HSE06 hybrid DFT predicts that BaBi2O6 in P-31m has a calculated least direct gap of 2.86 eV. As measured, it has an optical gap of 2.6 eV (diffuse reflectance).
HSE06 hybrid DFT gives beryllium carbonate in P2_1 a volume of 9.2 Å³ per atom.
GGA-PBE gives NaLaAu2Ge2 in P-3m1 a density of 8.97 g/cm³, an energy above competing phases of 61 meV/atom, a cohesive energy of 3.68 eV/atom and a states at Fermi level of 0.48 per eV per atom.
r2SCAN+rVV10 gives Cs2PbCdBr6 in Fm-3m a net magnetic moment of 0.00 μB per atom.
r2SCAN meta-GGA gives CaAu2(CN)4 in P2/m a volume of 18.1 Å³ per atom.
HSE06 hybrid DFT gives CaMgZnN2 in P2/m a calculated least direct gap of 2.51 eV. In the lab, CaMgZnN2 (alloy, P-3m1) shows a band gap of 2.45 eV (300 K, band-to-band photoluminescence peak).
r2SCAN+U gives β-silver orthovanadate a net magnetic moment of 0.00 μB per atom.
r2SCAN+rVV10 predicts that CsSmMnSe3 in Cmcm (remark: 4f moments left out) has a largest atomic moment of 4.14 μB, a magnetisation of 0.00 T and a lead of parallel spins over the best other order of -63 meV per magnetic atom.
r2SCAN meta-GGA gives TiPd2 in Immm a formation energy of -0.65 eV per atom.
r2SCAN meta-GGA predicts that NaNpO3 in Im-3 has a density of 7.24 g/cm³, an energy above competing phases of 72 meV/atom and a cohesive energy of 5.70 eV/atom.
r2SCAN+D4 gives antimony selenobromide in Pnma a density of 5.29 g/cm³ and an energy above competing phases of -34 meV/atom. Experiment gives it a density of 5.57 g/cm³ (298 K, X-ray).
r2SCAN+rVV10 gives lithium perrhenate in Cmcm a formation energy of -1.99 eV per atom. Measurements on LiReO4 (phase not stated) find a formation enthalpy of -253.4 kcal/mol (298 K).
r2SCAN+U+rVV10 gives VReCl6 in P31m a formation energy of -1.14 eV per atom.
r2SCAN meta-GGA predicts that YPt4Al in Pmma has a volume of 17.5 Å³ per atom.
r2SCAN linear response predicts that MnPdAs in P4/nmm (transition: Curie) has a Curie-Weiss temperature by linear response of 727 K and a magnon bandwidth by linear response of 128 meV.
r2SCAN+rVV10 predicts that Cs2Ag2ZrTe4 in C222 has a shear modulus of 12.8 GPa and a Young's modulus of 32 GPa.